How well do first-principles methods describe C10H4ClMnO4S (P-1)?

Volume
- expt.: 13.38 Å³/atom (133 K, diffraction)
- calculated, LDA: 12 Å³/atom
- calculated, r²SCAN+rVV10: 12.78 Å³/atom
- calculated, rVV10: 12.98 Å³/atom